{"formula": "Ca1 Ge1 In2 Si1", "sg": "C2/m", "xc": "DFT (LDA)", "DOS near E_F (about ±0.2 eV) [states/eV per atom]": 0.151}
{"formula": "Ag2 La1 Pt3", "sg": "Cmmm", "xc": "r2SCAN+SOC", "DOS near E_F (about ±0.2 eV) [states/eV per atom]": 0.415}
{"formula": "Nb3Si2", "sg": "P4/mbm", "xc": "DFT (LDA)", "DOS near E_F (about ±0.2 eV) [states/eV per atom]": 0.670}
{"formula": "γ′-Ni3Al", "xc": "DFT (LDA)", "DOS near E_F (about ±0.2 eV) [states/eV per atom]": 1.075, "mean carrier speed at the Fermi energy [10⁵ m/s]": 2.214}
{"formula": "C2 Hf1 Zr2", "sg": "R-3m", "case": "keeping the HfTi2C2 lattice", "xc": "LAK", "DOS near E_F (about ±0.2 eV) [states/eV per atom]": 0.306}
{"formula": "Ni1 Pd2 Sc3", "sg": "P4/mmm", "case": "[110] axis strained by -3%, remaining dimensions unchanged", "xc": "OFR2", "DOS near E_F (about ±0.2 eV) [states/eV per atom]": 0.592, "uniaxial stress (tension positive) [GPa]": -5.879}
{"formula": "In2 Te1", "sg": "P-3m1", "xc": "HSEsol+SOC", "DOS near E_F (about ±0.2 eV) [states/eV per atom]": 0.312}
{"formula": "Ni1 Ru2 W1", "sg": "P4/mmm", "case": "uniaxially strained by -1% along [001]", "xc": "DFT-r2SCAN", "DOS near E_F (about ±0.2 eV) [states/eV per atom]": 0.516, "mean carrier speed at the Fermi energy [10⁵ m/s]": 5.067, "strain energy [meV per atom]": 0.925, "uniaxial stress (tension positive) [GPa]": -2.359}
{"formula": "V", "sg": "Im-3m", "case": "R-3m before relaxation", "xc": "DFT-r2SCAN", "DOS near E_F (about ±0.2 eV) [states/eV per atom]": 1.702, "mean carrier speed at the Fermi energy [10⁵ m/s]": 4.092, "Voigt–Reuss–Hill shear modulus [GPa]": 33.90, "Young's modulus (Voigt–Reuss–Hill average) [GPa]": 96.09, "elastic stiffness c11 [GPa]": 282.4, "elastic stiffness c12 [GPa]": 149.8, "experimental value": "shear modulus = 48 GPa (bcc), Young's modulus = 130 GPa (293 K), C11 = 229 GPa (bcc), C12 = 119 GPa (single crystal, 300 K)"}
{"formula": "Zr2AgAl", "sg": "Pmmm", "xc": "MS-B86bl", "DOS near E_F (about ±0.2 eV) [states/eV per atom]": 0.868, "mean carrier speed at the Fermi energy [10⁵ m/s]": 3.946}
{"formula": "Mo2 Si4 Ti1 Zr1", "sg": "Pm", "xc": "rev-vdW-DF2", "DOS near E_F (about ±0.2 eV) [states/eV per atom]": 0.553}
{"formula": "SrLaO4", "sg": "Cm", "case": "+1.5% biaxial strain in the (100) plane", "xc": "DFT-r2SCAN", "remark": "doubtful: the average over energy may be far from the value at the Fermi level itself, and can even change the other way", "DOS near E_F (about ±0.2 eV) [states/eV per atom]": 1.149}
{"formula": "Hf1 O1 S1 Ti1", "sg": "P-3m1", "xc": "HISS", "DOS near E_F (about ±0.2 eV) [states/eV per atom]": 0.458}
{"formula": "Al2 Au2 Y1", "sg": "I4/mmm", "xc": "DFT-r2SCAN", "DOS near E_F (about ±0.2 eV) [states/eV per atom]": 0.446, "directionally averaged bare plasma frequency [eV]": 6.104, "intraband plasma energy for polarisation parallel to the basal plane [eV]": 6.347, "Drude plasma frequency for light polarized along c [eV]": 5.585, "direction-averaged ρλ [10⁻¹⁶ Ω m²]": 10.94, "bulk resistivity × MFP, basal plane [10⁻¹⁶ Ω m²]": 9.982}
{"formula": "In2 Ni1", "sg": "I4/mcm", "xc": "LDA (VWN)", "remark": "doubtful", "DOS near E_F (about ±0.2 eV) [states/eV per atom]": 0.435}
{"formula": "Ir5 Mo1", "sg": "Cmmm", "xc": "DFT (LDA)", "DOS near E_F (about ±0.2 eV) [states/eV per atom]": 0.730}